We ran GGA-PBEsol on a (100)-oriented surface of TiNiSi2 (Pmmn, #59) (film thickness 3.8 Å) and found that its calculated E_gap is 0.00 eV.

Experiment gives Mo0.25W0.75S2 (R3m) an optical gap of 1.9 eV (nanostructure, 1 layer, 295 K, reflectance contrast). We ran PBE0@PBE on MoW3S8 (R3m, #160) and found that its calculated E_gap is 2.15 eV.